When GeZr2O6 (C2) is calculated with MACE-MPA-0 (machine-learned potential), the formation energy per atom is -2.75 eV per atom. We ran PET-OMat-S (machine-learned potential) on Ni₃AgCu₂Bi₂ (Pmm2) and found that its V/N is 16.2 Å³ per atom. We ran HSE06@PBE on BN (P6̄m2) (uniaxial [112̄0] strain of +3%, laterally clamped) and found that its calculated min. direct gap is 5.694 eV. In experiments on BN (hexagonal (layered), P63/mmc), the smallest direct gap is 6.42 eV (film, 300 K, photocurrent excitation spectroscopy). We ran DFT (PBEsol) on MgZnTe2 (P-4m2) (+1% biaxial strain in the (001) plane) and found that its calculated electronic band gap is 1.48 eV. When ordered TlGaSe₀.₅Te₁.₅ (Fmm2) is calculated with PET-OMat-S (machine-learned potential), the formation energy per atom is -0.42 eV per atom. When ordered MoS₀.₂₅Se₁.₇₅ (P3m1) is calculated with PBE0@PBE, the calculated electronic band gap is 1.67 eV. We ran DFT (PBEsol) on Hf₃Zr₃AlGe (R3̄) and found that its electronic density of states near the Fermi level (within about 0.4 eV) is 1.100 states/eV per atom. We ran DFT (PBE) on HfWVC₃ (P3̄m1) (at a pressure of 5 GPa) and found that its relative volume change is -1.626 %. We ran DFT (PBEsol) on Al₃As₂Sb (P3m1) and found that its arithmetic mean of the Voigt and Reuss shear moduli is 34.81 GPa, its aggregate Young's modulus Y (VRH) is 88.44 GPa, its elastic stiffness constant C11 is 116.4 GPa, its elastic stiffness constant C12 is 40.15 GPa and its elastic stiffness constant C13 is 34.50 GPa. We ran vdW-DF-C09 on YPd₃N₂I₂ (Cc) and found that its electronic density of states near the Fermi level (within about 0.4 eV) is 0.411 states/eV per atom. We ran DFT (PBE) on ordered Sn₀.₂₅Si₀.₂₅Ge₀.₅ (P4̄m2) and found that its compression modulus is 56 GPa. We ran DFT-LDA on Sn3Si3C4Ge2 (P3m1) and found that its electronic density of states near the Fermi level (within about 0.4 eV) is 0.142 states/eV per atom. When ordered In₁.₅Al₀.₅O₃ (R3) (-1.6% (0001) biaxial strain) is calculated with DFT (PBEsol) (remark: doubtful), the directionally averaged hole effective mass (harmonic mean) is 2.041 m₀. When ordered W₀.₂₅Mo₀.₇₅S₂ (Pmm2) (-1.2% (010) biaxial strain) is calculated with GFN1-xTB (tight binding) (remark: doubtful: it relaxed to a cell whose proportions differ from the given one's by over 8%), the calculated electronic band gap is 1.25 eV. When Pb₃ZrTi₂O₉ (Cmm2) is calculated with DFT (PBE), the aggregate shear-wave velocity VS is 2.088 km/s and the θD from elastic constants is 284.9 K. We ran rVV10 on Hg₂F (P3̄m1) and found that its electronic density of states near the Fermi level (within about 0.2 eV) is 0.249 states/eV per atom and its average band velocity magnitude at EF is 10.16 10⁵ m/s. When BaSrZr2O6 (Pmm2) (-1.5% biaxial strain in the (001) plane) is calculated with DFT (r2SCAN) (remark: doubtful), the average electron effective mass is 0.70 m₀. When Ta₂Ru₂PtCo₃ (C2/m) is calculated with DFT (PBEsol), the calculated electronic band gap is 0.00 eV. When ordered Si₀.₅Ge₀.₅ (P6₃/mmc) is calculated with DFT (r2SCAN), the electronic density of states near the Fermi level (within about 0.2 eV) is 0.337 states/eV per atom, the average band velocity magnitude at EF is 11.83 10⁵ m/s and the ΔE relative to Cm is 431.3 meV/atom. When PbSnBi2 (P3m1) (+1.5% biaxial strain in the (0001) plane) is calculated with MS2 (remark: doubtful), the average band velocity magnitude at EF is 5.609 10⁵ m/s. When NaLi₂F₃ (I4/mmm) (uniaxial [001] strain of +2%, laterally clamped) is calculated with DFT (PBE), the average electron effective mass is 0.71 m₀. We ran PET-MAD-S 1.6 (machine-learned potential) on TiZrN2 (P4/mmm) (at 4 GPa) and found that its softest optical mode frequency at q = 0 (negative if unstable) is 200.0 1/cm. We ran DFT (PBEsol) on ordered In₀.₅Ga₀.₅P₀.₂₅Sb₀.₂₅As₀.₅ (C2) (at a pressure of 6 GPa) and found that its V/N is 24.1 Å³ per atom. When Al₆N₅P (P3m1) (-2% (0001) biaxial strain) is calculated with DFT (PBE), the electronic density of states near the Fermi level (within about 0.4 eV) is 0.119 states/eV per atom. We ran DFT-LDA on Cr₃GaB₄ (Pmmm) (+3.6% biaxial strain in (001), no Poisson relaxation) and found that its electronic density of states near the Fermi level (within about 0.2 eV) is 0.617 states/eV per atom. When Ga₂AsCl (Pmn2₁) (+2% (001) biaxial strain) is calculated with DFT (PBEsol) (remark: without LO-TO splitting), the highest Γ-point phonon frequency is 287 1/cm. When alpha-Sn₂P₂O₇ is calculated with MACE-MPA-0 (machine-learned potential), the formation energy per atom is -2.09 eV per atom. When ordered Si₀.₅Ge₀.₂₅Sn₀.₂₅ (P3m1) is calculated with DFT (PBEsol), the unit-cell parameter a is 4.061 angstrom, the cell parameter along the c axis is 6.723 angstrom, the ρ is 4.281 g/cm^3, the average nearest-neighbor distance is 2.429 angstrom, the minimum distance from Ge to its nearest neighbors is 2.462 angstrom and the d_max from Ge to its first coordination shell is 2.645 angstrom. When RuPd (P4/mmm) is calculated with DFT (r2SCAN), the calculated electronic band gap is 0.00 eV. When a 2D sheet of WS₂ is calculated with DFT (r2SCAN), the electron affinity (EA) is 3.99 eV. We ran DFT (PBEsol) on ScTe (Fm3̄m) (remark: without LO-TO splitting) and found that its highest Γ-point phonon frequency is 211 1/cm. When B11 TiCu (+2.25% biaxial strain in (001), no Poisson relaxation) is calculated with DFT (PBEsol) (remark: doubtful), the d_max from Ti to its first coordination shell is 3.151 angstrom.